hexagonal ordered W<sub>0.5</sub>Mo<sub>0.5</sub>SeTe (P-6m2) by hybrid DFT (HSE06) → calculated band gap 1.1 eV
Pb5C3Ge2 (P3m1), at 4.5 GPa by SCAN → calculated band gap 0.0 eV
BaAl2TiO6 (P4/mmm) by hybrid DFT (HSE06) → calculated band gap 1.3 eV
tetragonal Ga1 K1 Se2 (I-42d) by DFT (PBEsol) → calculated band gap 1.7 eV
tetragonal Au1 Cs2 F4 (I4/mmm) by DFT (PBEsol) → calculated band gap 0.0 eV
rhombohedral As2 Cu4 K1 (R-3m), -1.5% biaxial strain in the (0001) plane by DFT (PBE) → calculated band gap 0.0 eV
4H-SiC, at 15 GPa by GW (G0W0@PBE) → calculated band gap 3.1 eV [experiment: SiC (4H, P63mc) at ambient pressure: band gap 3.26 eV (below 5 K)]
monoclinic Ni3 Pt1 (P2/m) by DFT (PBEsol) → calculated band gap 0.0 eV
trigonal Ag2 Al1 Co1 (P3m1) by DFT (PBE) → calculated band gap 0.0 eV
2H-CuInO<sub>2</sub> (P6<sub>3</sub>/mmc), +3.6% biaxial strain in the (0001) plane by GW (G0W0@PBE) → calculated band gap 1.2 eV
rock-salt PbTe (Fm-3m), -0.5% biaxial strain in the (110) plane by GW (G0W0@PBE) → calculated band gap 1.1 eV [experiment: unstrained PbTe (rock salt, Fm-3m): band gap 0.19 eV (4 K, earlier experiment)]
orthorhombic ordered Ba<sub>0.5</sub>Sr<sub>0.5</sub>TaO<sub>3</sub> (Amm2), +1.6% uniaxial strain along [100] by DFT (PBE) → calculated band gap 0.0 eV
K2NiF4-type Sr<sub>2</sub>ZrO<sub>4</sub>, -2.4% uniaxial strain along [001] by HSE06@PBE → calculated band gap 5.0 eV
rhombohedral In2 O6 Si1 Zn1 (R-3), +3% biaxial strain in the (0001) plane by HSE06@PBE → calculated band gap 2.7 eV
SnSi7 (Pmm2) by hybrid DFT (HSE06) → calculated band gap 0.8 eV
InSbSe2Te, sheet by PBE0@PBE → calculated band gap 1.7 eV
BiSbTe3 (R3m), at 8 GPa by DFT-LDA (remark: doubtful: it relaxed to a cell whose proportions differ from the given one's by over 8%) → calculated band gap 0.0 eV
trigonal Cd2 Mg1 S2 Se1 (P3m1) by HSE06@PBE → calculated band gap 1.9 eV
hexagonal ordered Ru<sub>2</sub>Si<sub>0.25</sub>Ge<sub>0.75</sub> (P-6m2) by DFT (PBEsol) → calculated band gap 0.0 eV
Zn2SSe (P3m1) by DFT (r2SCAN) → calculated band gap 2.0 eV
tetragonal N8 Si5 Ti1 (I-4) by DFT (PBEsol) → calculated band gap 2.7 eV
InScO3 (C2/m), at 5 GPa by GLLB-SC → calculated band gap 5.7 eV
monoclinic ordered Zr<sub>0.5</sub>Ti<sub>0.5</sub>O<sub>2</sub> (P2/c) by PBEsol+U → calculated band gap 3.2 eV [experiment: Zr0.5Ti0.5O2 (alloy, Pbcn): band gap 3.65 eV (diffuse reflectance at room temperature)]
monoclinic Ge1 Hf1 O4 (P2/c) by mBJ → calculated band gap 5.5 eV
InGa3Al2As6 (C2), +3.6% shear strain between [001] and [010] by DFT-LDA → calculated band gap 0.2 eV
Ga1 Se1, 2D sheet, on the lattice of GaS by HSE06@PBE → calculated band gap 2.8 eV
h-BN, -1% biaxial strain in the (0001) plane by HSE06@PBE → calculated band gap 4.9 eV [experiment: unstrained BN (hexagonal, P63/mmc): band gap 6.5 eV (approximate)]
alpha-cristobalite GeO2 (P41212) by DFT (PBEsol) → calculated band gap 3.4 eV [experiment: GeO2 (rutile, P42/mnm): band gap 4.68 eV]
tetragonal ordered Ba<sub>0.5</sub>Sr<sub>0.5</sub>MnO<sub>3</sub> (P4/mmm) by DFT (PBE) (remark: not the ground state) → calculated band gap 0.0 eV
cubic Mn1 O6 Sr2 W1 (Fm-3m), on the lattice of Sr2CuWO6 by DFT (r2SCAN) → calculated band gap 0.0 eV
tetragonal C1 Ge1 Si2 (I-42d), +2% biaxial strain in the (001) plane by DFT-LDA → calculated band gap 0.2 eV
monoclinic Ge1 In2 O7 Si1 (Cm), +3.6% biaxial strain in the (001) plane, other dimensions held by HSE06@PBE → calculated band gap 3.6 eV